First-principles data

Task: estimate the GGA-PBEsol result for orthorhombic Mg<sub>5</sub>ZnP<sub>2</sub>BiAs (space group Amm2, orthorhombic).
Answer: ρ 3.777 g/cm3, mean nearest-neighbor separation 2.512 angstrom, unit cell dimension a 6.478 angstrom, lattice constant b 8.543 angstrom, cell parameter along the c axis 8.464 angstrom and mean distance between the Mg site and its first-shell neighbors 2.637 angstrom

Task: estimate the GGA-PBE result for Pb3Se2Te (space group C2/c) (-0.8% biaxial strain in the (100) plane).
Answer: volume 31.6 A^3/atom

Q: What does GGA-PBE give for ZnGeN2 (space group R3m) (+2% uniaxial strain along [0001], other dimensions held)?
A: The E<sub>strain</sub> is 4.105 meV/atom and the applied uniaxial stress (σ > 0 for tension) is 5.303 GPa.

Task: estimate the revPBE result for a nanosheet of NbWS<sub>2</sub>Se<sub>2</sub> (remark: doubtful).
Answer: E<sub>vac</sub> − E<sub>F</sub> 5.64 eV

Task: estimate the GGA-PBEsol result for rhombohedral CoNiSi<sub>4</sub> (space group R-3m, rhombohedral) (under biaxial strain of +2% in the (0001) plane) (remark: doubtful).
Answer: average in-plane stress (tensile positive) 6.946 GPa

When unstrained Ni3Fe (Cu3Au type, Pm-3m) is measured, the ordered moment is 2.97 μB (for Fe, ordered, neutron diffraction).
Q: What does GGA-PBE give for monoclinic Ni<sub>3</sub>Fe (space group C2/m, monoclinic) (under biaxial strain of +1% in the (001) plane, other dimensions fixed) (remark: doubtful)?
A: The density of states within about 0.2 eV of the Fermi energy is 1.254 states/eV per atom, the mean Fermi velocity ⟨v<sub>F</sub>⟩ is 2.470 10⁵ m/s, the electron spin polarization in an energy window around E<sub>F</sub> is -73.88 %, the highest spin moment of any atom is 2.754 μ_B and the E<sub>strain</sub> is 2.761 meV/atom.

Q: What does r²SCAN give for hexagonal HfV (space group P-6m2, hexagonal) (in the TiV lattice)?
A: The calculated band gap is 0.00 eV.

Task: estimate the CHGNet 0.3.0 (machine-learned potential) result for InGaPSb (space group Pmm2) (remark: doubtful: it relaxed to a cell whose proportions differ from the given one's by over 8%).
Answer: frequency of the lowest Γ-point optical mode (negative values denote imaginary frequencies) 44.49 cm-1

Task: estimate the GGA-PBE result for tetragonal Ba<sub>2</sub>ZrSnO<sub>6</sub> (space group P4/mmm, tetragonal).
Answer: heat of formation -2.74 eV/atom

Q: What does GGA-PBEsol give for ZnNi<sub>2</sub>O<sub>4</sub> spinel?
A: The heat of formation is -1.18 eV/atom.

Task: estimate the MACE-MPA-0 (machine-learned potential) result for hexagonal Ti<sub>12</sub>Cd<sub>2</sub>TlSn (space group P-6m2, hexagonal).
Answer: volume 18.0 A^3/atom

Experimentally, unstrained CdF2 (Fm-3m) has a highest zone-centre phonon of 315 cm⁻¹ (300 K, Raman scattering).
Task: estimate the GGA-PBEsol result for cubic cadmium difluoride (under biaxial strain of -3.6% in the (001) plane, other dimensions fixed) (remark: without LO-TO splitting).
Answer: highest phonon wavenumber at q = 0 (without LO–TO splitting) 357 cm-1

Task: estimate the GGA-PBEsol result for trigonal ordered HgS<sub>0.5</sub>Se<sub>0.5</sub> (space group P3m1, trigonal) (remark: doubtful).
Answer: elastic constant C<sub>44</sub> 12.10 GPa, isotropic Poisson ratio (VRH) 0.382, longitudinal wave velocity of the polycrystalline aggregate 3.067 km s⁻¹, speed of sound (shear waves, polycrystal) 1.342 km s⁻¹ and Θ<sub>D</sub> (elastic) 149.9 K

Experiment gives Ga2O3 (C2/m) a volume of 10.44 Å³/atom (273 K, diffraction).
Q: What does CHGNet 0.3.0+D3(BJ) (machine-learned potential) give for Ga2O3 (space group R-3)?
A: The volume is 10.3 A^3/atom.

Q: What does GGA-PBEsol give for KBiTi2O6 (space group P4/mmm)?
A: The volume is 11.8 A^3/atom.

Q: What does LAK give for tetragonal Cr<sub>2</sub>Fe<sub>2</sub>C (space group P4/mmm, tetragonal) (remark: doubtful: the average over energy may be far from the value at the Fermi level itself, and can even change the other way)?
A: The density of states within about 0.2 eV of the Fermi energy is 0.805 states/eV per atom.